Calculated properties

| compound | symmetry | system | functional | remark | result | experiment |
|---|---|---|---|---|---|---|
| Pb12O17 | P1 | - | r²SCAN | - | magnetization M 0.00 μ_B/atom | - |
| V7Mn6Fe2 | P2/m, no. 10 | (110) surface | r²SCAN | - | surface formation energy 2.23 J/m² | - |
| CuInTa2S4 | P3m1, no. 156 | - | HSE | - | computed band gap 0.00 eV | - |
| KTi2Ta4Bi2 | I4/mmm | - | r²SCAN | - | bulk modulus B0 77 GPa | - |
| MgBe3Te4 | Pmn21, no. 31 | - | r2SCAN+rVV10, without spin-orbit coupling, at 300 K | - | conduction-band density of states effective mass 0.70 m_e; valence-band DOS effective mass 0.82 m_e | - |
| GdBi10CrGe12Te36 | C2, no. 5 | - | r2SCAN+rVV10 | - | calculated density 6.38 g/cm³; decomposition energy ΔEd (compound minus competing phases) 9 meV per atom; cohesive energy of the solid 3.12 eV atom⁻¹ | - |
| Cu2NiSn | Pmmn, no. 59 | (100) surface, slab: large | the study of adsorption in BEEF-vdW (on RPBE's structures) | - | BEEF-vdW ensemble uncertainty in the H adsorption energy 0.10 eV; BEEF-vdW ensemble uncertainty in the S adsorption energy 0.18 eV; BEEF-vdW ensemble standard deviation of E_ads(H) − E_ads(S) 0.14 eV | - |
| Cs2CrO4 | Pnma, no. 62 | - | r2SCAN+U | - | volume per atom 21.3 A^3/atom | volume = 20.71 Å³/atom (diffraction) |
| SrYSb | P4/nmm, no. 129 | - | r2SCAN+rVV10 | - | bulk modulus B0 44 GPa | - |
| L21 Ru2VGe | - | - | r²SCAN | the magnetic order is undecided | magnetization M 0.25 μ_B/atom | - |
| MgCu3 | Pm-3m, no. 221 | - | r²SCAN | - | ΔHf -0.02 eV atom⁻¹ | - |
| LiAl5Sb4Te2 | C2, no. 5 | - | r2SCAN+rVV10 | - | decomposition energy ΔEd (compound minus competing phases) 37 meV per atom | - |
| Y2RhPt5 | P-3m1 | - | r²SCAN | - | elastic shear modulus 79 GPa; modulus of elasticity 207 GPa | - |
| Hf2BN | R-3m, no. 166 | (01-18) surface | r²SCAN | - | WF 3.77 eV | - |
| Ti3Al2N2 | R-3m, no. 166 | - | r2SCAN+rVV10 | - | calculated density 4.31 g/cm³; cohesive energy of the solid 5.84 eV atom⁻¹; DOS(EF) 0.535 per eV per atom | - |
| perovskite CdVO3 | Pnma | double counting: following, kelvin: 600 | r2SCAN+DMFT at 600 K, paramagnetic | - | paramagnetic DMFT band gap 0.0 eV | - |